DFT results

| Compound | Space group | System | Method | Remark | Result | experimental value |
|---|---|---|---|---|---|---|
| NbNi4 | I4/m | - | r2SCAN-L | - | D(E) averaged from about 0.2 eV below to about 0.2 eV above EF 1.203 states/eV per atom | - |
| tetragonal CuSrSeF | P4/nmm | - | WC | - | lowest zone-centre optic mode frequency (negative when imaginary) 59.03 1/cm | - |
| orthorhombic Mo₄N₃ | Cmmm | - | r2SCAN+D3(BJ) | - | D(E) averaged from about 0.2 eV below to about 0.2 eV above EF 0.454 states/eV per atom | - |
| rhombohedral Zn₂Pb₃S₅ | R3m | - | r2SCAN+rVV10 | - | lowest zone-centre optic mode frequency (negative when imaginary) 24.58 1/cm | - |
| A15 V3Ga | Pm-3n | -3% biaxial strain in the (001) plane | DFT (PBEsol) | - | density ρ 7.175 g/cm³; mean nearest-neighbour distance 2.329 Å; minimum distance from V to its nearest neighbors 2.132 Å; maximum first-shell bond length around vanadium 3.004 Å; out-of-plane strain normal to (001) 3.981 % | unstrained V3Ga (A15 (Cr3Si type), Pm-3n): density 6.6 g/cm³ |
| LiSrP | P63/mmc | - | DFT (PBEsol) | - | energy at which optical absorption first reaches 10 per micrometre 2.133 eV; reflectivity at 589 nm 36.43 %; real refractive index (589 nm) 4.002; 589 nm extinction coefficient 0.402; real refractive index (193 nm) 1.354; 193 nm extinction coefficient 2.050 | - |
| monoclinic AlCdCuS₃ | Cm | - | PET-OMAD-S (machine-learned potential) | - | B0 75 GPa | - |
| BaCaGa4O8 | Imm2 | at 20 GPa | DFT (PBEsol) | - | calculated Eg^dir 3.389 eV | - |
| orthorhombic Pd₂GeSi | Pmc2₁ | - | r2SCAN+rVV10 | - | D(E) averaged from about 0.2 eV below to about 0.2 eV above EF 0.227 states/eV per atom | - |
| tetragonal VTaSi₂As₂ | P4mm | - | DFT (PBEsol) | without LO-TO splitting | maximum zone-center phonon frequency (no LO-TO splitting) 460 1/cm | - |
| YHfNO2 | I212121 | - | DFT (PBEsol) | - | hole effective mass (harmonic mean over directions) 0.993 m₀; modulus of rigidity (Hill average) 62.51 GPa; Young's modulus (Voigt–Reuss–Hill average) 169.4 GPa; Poisson's ratio (Voigt–Reuss–Hill average) 0.355; isotropic aggregate VP 5.850 km s⁻¹ | - |
| orthorhombic NiPtRu₄ | Cmmm | - | DFT (PBEsol) | - | calculated band-gap energy 0.00 eV | - |
| tetragonal IrLaGe | P4/nmm | - | PET-OMat-S (machine-learned potential) | without LO-TO splitting | maximum zone-center phonon frequency (no LO-TO splitting) 206 1/cm | - |
| tetragonal CoSi₂ | I4/mcm | - | AM05 | - | average volume per atom 11.8 Å³/atom | CoSi2 (Fm-3m): volume 12.87 Å³/atom (diffraction) |
| hexagonal IrSrAs | P6₃/mmc | - | DFT (r2SCAN) | - | density ρ 8.452 g/cm³; mean nearest-neighbour distance 2.717 Å; cell length a 4.166 Å; c lattice constant 9.275 Å; ⟨dNN⟩ (Ir site, 3-fold coordination) 2.405 Å | - |
| tetragonal Fe₂CaSi₂ | I4/mmm | uniaxial [100] strain of -1% | hybrid DFT (HSE06) | doubtful | lowest zone-centre optic mode frequency (negative when imaginary) 141.8 1/cm | - |
| trigonal SnZrS₂Te₂ | P3m1 | uniaxial [112̄0] strain of +1.5% | rVV10 | - | average volume per atom 28.1 Å³/atom | - |
| CaPdO3 | Cmcm | - | DFT (r2SCAN) | - | conduction-band effective mass 1.05 m₀ | - |
| orthorhombic GaBiO₃ | Pmc2₁ | - | DFT (PBEsol) | - | B0 101 GPa | - |
| SnSiC | P-3m1 | -1.5% uniaxial strain along [1-100] | hybrid DFT (HSE06) | doubtful | calculated Eg^dir 0.386 eV | - |
| tetragonal SnMoS₄ | I4̄ | - | PET-MAD-S 1.6+D3(BJ) (machine-learned potential) | without LO-TO splitting | maximum zone-center phonon frequency (no LO-TO splitting) 426 1/cm | - |
| rhombohedral LaFeO3 | R-3c | -2.4% biaxial strain in the (0001) plane | DFT (PBEsol) | doubtful | average volume per atom 10.8 Å³/atom | unstrained LaFeO3 (Pnma): volume 12.11 Å³/atom (diffraction) |
| orthorhombic VTa₂Ge₆ | C222 | - | hybrid DFT (HSE06) | - | ΔEf -0.24 eV/atom | - |
| In4AlSb3P2 | Cm | +1% biaxial strain in the (001) plane | DFT (r2SCAN) | - | cell length a 22.94 Å; unit cell dimension b 4.445 Å; c lattice constant 6.147 Å; density ρ 5.022 g/cm³; mean nearest-neighbour distance 2.591 Å; minimum distance from Al to its nearest neighbors 2.377 Å | - |
| cubic Al₂NiMo | Fm3̄m | (001)-plane biaxial strain: +3% | DFT (LDA) | - | lowest zone-centre optic mode frequency (negative when imaginary) 162.2 1/cm | - |
| tetragonal Al₂CaTe₄ | P4/nbm | (001)-plane biaxial strain: +1% | DFT (r2SCAN) | - | total (electronic + ionic) dielectric constant 13.6 | - |
| trigonal Al₂InN₃ | P3̄m1 | at p = 9 GPa | LAK | - | calculated band-gap energy 3.90 eV | - |
| monoclinic Na₂KPOS₃ | Cm | - | DD-PBE0 | - | calculated Eg^dir 5.598 eV | - |
| trigonal InSrO₆I | P312 | - | hybrid DFT (HSE06) | - | lowest zone-centre optic mode frequency (negative when imaginary) 106.8 1/cm | - |
| monoclinic Au₂RbKCs₂P₂ | Pm | - | WC | doubtful | conduction-band effective mass 0.47 m₀ | - |
| hexagonal CuAgSr₂As₂ | P6̄m2 | - | DFT (PBEsol) | - | modulus of rigidity (Hill average) 38.00 GPa; Young's modulus (Voigt–Reuss–Hill average) 93.97 GPa; C11 138.1 GPa; C12 47.06 GPa; C13 30.39 GPa; C33 74.03 GPa | - |
| monoclinic Mg₂Sb₃As | C2 | - | DFT (PBEsol) | - | average volume per atom 28.3 Å³/atom | - |